Computed values

Task: estimate the r²SCAN result for BaAg₂SnS₂Se₂ [C2, No. 5] (+2% biaxial strain in the (001) plane, other dimensions held) (remark: without LO-TO splitting).
Answer: highest zone-center phonon 333 cm⁻¹

Task: estimate the r²SCAN result for lutetium sesquisulfide [R3̄, No. 148] (remark: without LO-TO splitting).
Answer: highest zone-center phonon 347 cm⁻¹
Experiment gives Lu2S3 (R-3c) a highest zone-centre phonon of 312 cm⁻¹ (doped, highest Raman peak).

Task: estimate the HSE result for LaPdCuZn [R3m, No. 160] (remark: without LO-TO splitting).
Answer: highest zone-center phonon 187 cm⁻¹

Q: What does GGA-PBEsol give for Zr₃VC₄ [Cmmm, No. 65] (remark: without LO-TO splitting)?
A: The highest zone-center phonon is 729 cm⁻¹.

Q: What does GGA-PBEsol give for BaPdCuGa [R3m, No. 160] (+3% biaxial strain in the (0001) plane) (remark: without LO-TO splitting)?
A: The highest zone-center phonon is 175 cm⁻¹.

Q: What does r²SCAN give for CsYZnSe₃ [Cmcm, No. 63] (remark: without LO-TO splitting)?
A: The highest zone-center phonon is 238 cm⁻¹.

Task: estimate the r2SCAN+D3(BJ) result for TiZrSnS₆ [Cm, No. 8] (+1.6% biaxial strain in the (001) plane) (remark: without LO-TO splitting).
Answer: highest zone-center phonon 361 cm⁻¹

Q: What does HSE give for RhZn2Al [I-4m2] (remark: without LO-TO splitting)?
A: The highest zone-center phonon is 295 cm⁻¹.

Q: What does PET-MAD-S 1.6 (machine-learned potential) give for HfW2N3 [R32] (remark: without LO-TO splitting)?
A: The highest zone-center phonon is 601 cm⁻¹.

Q: What does CHGNet 0.3.0 (machine-learned potential) give for RbNiAsF₆ [P3, No. 143] (on the lattice of RbNiSbF6) (remark: without LO-TO splitting)?
A: The highest zone-center phonon is 430 cm⁻¹.

Q: What does r²SCAN give for Ir₂AlSi [Fm3̄m, No. 225] (remark: without LO-TO splitting)?
A: The highest zone-center phonon is 330 cm⁻¹.

Task: estimate the r²SCAN result for ordered Sn₀.₃Ge₀.₁Si₀.₆ [R3m, No. 160] (+1.12% shear strain between [0001] and [11-20]) (remark: without LO-TO splitting).
Answer: highest zone-center phonon 464 cm⁻¹